DFT results

Crystal & Symmetry & Case & experiment & Theory & Remark & Result \\
\hline
HfCr2TiN2 & Pm & +2.25% shear strain between [100] and [010] & - & DFT (r2SCAN) & - & net spin moment 0.35 Bohr magnetons per atom \\
AlRh$_{2}$Ta & P4/mmm, #123 & -3% axial strain in the [110] direction & - & optB88-vdW & - & density of states N(E) averaged over approximately E$_{F}$ ± 0.2 eV 0.495 states/eV per atom; mean magnitude of the group velocity on the Fermi surface 6.056 10⁵ m/s \\
B$_{7}$As$_{3}$Sb$_{4}$ & R3, #146 & -3.6% biaxial strain parallel to (0001) & - & hybrid DFT (HSE06) & - & ε$_{zz}$ (z normal to the (0001) plane) 0.983 % \\
Pb$_{2}$CoV$_{5}$ & P$\bar{4}$m2, #115 & - & - & MACE-MPA-0 (machine-learned potential) & - & min. optical phonon freq. at Γ (imag. as negative) 46.78 1/cm \\
NbHf$_{3}$C$_{2}$Si$_{2}$ & P$\bar{6}$m2, #187 & - & - & DFT-LDA & doubtful: it includes the strain energy of another functional's geometry & relative energy vs. P3m1 ordering -1.857 meV per atom \\
TiTe$_{3}$ & P2$_{1}$/m, #11 & - & - & r2SCAN+D3(BJ) & - & density of states N(E) averaged over approximately E$_{F}$ ± 0.2 eV 0.316 states/eV per atom \\
WPtSe$_{4}$ & C2/m, #12 & - & - & hybrid DFT (HSE06) & - & theoretical band gap E$_{g}$ 0.00 eV \\
trigonal Pt-Fe-Ir compound Pt$_6$FeIr & P$\bar{3}$m1 & - & - & PBEsol+DMFT & - & largest screened d-shell local moment in the paramagnetic phase 2.966 Bohr magnetons; largest unscreened (instantaneous) d-shell local moment 3.094 Bohr magnetons \\
IrGe & P6$_{3}$/mmc, #194 & - & IrGe (Pnma): volume 15.37 Å³/atom (diffraction) & MACE-MPA-0 (machine-learned potential) & - & mean atomic volume 16.6 Å3/atom \\
Fe$_{3}$Re$_{5}$ & Cmmm, #65 & lattice parameters set to Mn$_{5}$Fe$_{3}$ values & - & hybrid DFT (HSE06) & - & theoretical band gap E$_{g}$ 0.00 eV \\
Ag$_{6}$AsPS$_{8}$ & Pm, #6 & - & - & MS0 & - & electron effective mass m* 0.24 mₑ \\
MoS3 & P63 & - & - & DFT (r2SCAN) & - & ρ 3.752 g/cm³; average nearest-neighbor distance ⟨d$_{NN}$⟩ 2.193 Å; a-axis lattice constant 6.023 Å; c lattice constant 5.414 Å; average distance from the S site to its first coordination shell 2.193 Å \\
GaCrB$_{2}$O$_{6}$ & R$\bar{3}$, #148 & +2.25% axial strain in the [0001] direction & - & AK13 & doubtful & electron effective mass m* 4.59 mₑ \\
C6F4I2 & P21/c & - & volume 17.39 Å³/atom (180 K, diffraction) & PET-OMat-S+D3(BJ) (machine-learned potential) & - & mean atomic volume 17.9 Å3/atom \\
NpAsTe & P4/nmm, #129 & - & - & DFT (r2SCAN) & - & E$_{f}$ -1.08 eV atom⁻¹ \\
PbAu$_{7}$ & Fm$\bar{3}$m, #225 & - & - & mBEEF & - & mean atomic volume 18.2 Å3/atom \\
SrSiF6 & R-3 & - & - & DFT (PBEsol) & - & mean atomic volume 14.6 Å3/atom \\
SOBr$_{2}$ & P2$_{1}$/m, #11 & - & - & r2SCAN+D3(BJ) & - & electron effective mass m* 2.06 mₑ \\
Na3NO3Se & R3c & - & - & M06-2X & - & theoretical band gap E$_{g}$ 6.46 eV \\
TiCu$_{2}$BaS$_{4}$ & I222, #23 & - & - & N12 & without LO-TO splitting & ω$_{max}$(Γ) 415 1/cm \\
hexagonal Fe$_{3}$Ge & - & -3.6% biaxial strain parallel to (0001) & unstrained Fe3Ge (Ni3Sn type (D019), P63/mmc): saturation moment per atom 1.65 μB (extrapolated to 0 K) & DFT (PBEsol) & doubtful & net spin moment 1.39 Bohr magnetons per atom \\
NiW$_{3}$Al$_{2}$ & C2, #5 & at 8 gigapascals & - & HSEsol & - & mean atomic volume 13.9 Å3/atom \\
TaAg & P4/nmm & on the lattice of TaPd & - & DFT (r2SCAN) & - & density of states N(E) averaged over approximately E$_{F}$ ± 0.2 eV 0.810 states/eV per atom; mean magnitude of the group velocity on the Fermi surface 4.159 10⁵ m/s \\
NbVF6 & Fm-3m & - & - & DFT (PBEsol) & not the ground state & density of states N(E) averaged over approximately E$_{F}$ ± 0.2 eV 0.787 states/eV per atom; spin polarization near the Fermi level -76.28 %; maximum spin magnetic moment on a single atom 1.897 Bohr magnetons \\
Ni$_{6}$CoFe & P4/mmm, #123 & - & - & DFT (PBEsol) & - & bulk modulus B 227 GPa \\
W$_{3}$CrTa$_{4}$N$_{4}$ & I4mm, #107 & +1.5% biaxial strain parallel to (001) & - & DFT (r2SCAN) & - & a-axis lattice constant 4.394 Å; c lattice constant 15.32 Å; ρ 15.54 g/cm³; average nearest-neighbor distance ⟨d$_{NN}$⟩ 2.167 Å; minimum first-shell distance around Cr 2.079 Å; longest Cr bond length in the first coordination shell 2.079 Å \\
TiTa$_{2}$Ge$_{3}$C$_{6}$ & P3m1, #156 & - & - & PET-MAD-S 1.6 (machine-learned potential) & - & G$_{H}$ 93.39 GPa; Young's modulus (Voigt–Reuss–Hill average) 238.6 GPa; elastic tensor component C$_{11}$ 326.6 GPa; elastic tensor component C$_{12}$ 93.42 GPa; elastic tensor component C$_{13}$ 108.6 GPa; elastic tensor component C$_{33}$ 334.1 GPa \\
Pt$_{7}$Mo & P$\bar{6}$m2, #187 & - & - & optB86b-vdW & - & density of states N(E) averaged over approximately E$_{F}$ ± 0.2 eV 1.318 states/eV per atom \\
Ge$_{3}$As$_{2}$Sb & C2/m, #12 & - & - & HSE06+D3 & - & mean atomic volume 25.4 Å3/atom \\
BiSnCu & I4mm, #107 & - & - & rVV10 & - & mean atomic volume 24.5 Å3/atom \\
CdAg$_{7}$ & Fmmm, #69 & - & - & DFT (r2SCAN) & - & density of states N(E) averaged over approximately E$_{F}$ ± 0.2 eV 0.258 states/eV per atom; G$_{H}$ 27.98 GPa; Young's modulus (Voigt–Reuss–Hill average) 76.75 GPa; Poisson's ratio (Hill) 0.371; longitudinal sound speed in the polycrystalline material 3.657 km/s; speed of sound (shear waves, polycrystal) 1.654 km/s \\
Cu$_{2}$SiSe$_{2}$Te & Imm2, #44 & - & - & hybrid DFT (HSE06) & - & theoretical smallest direct gap 1.179 eV \\